Calculated properties

- cubic Ba2ZrTiO6 [#225]: r2SCAN computed band gap E_g 2.9 eV [lab value: Ba2ZrTiO6 (alloy, Pm-3m): band gap = 3.3 eV (diffuse reflectance)]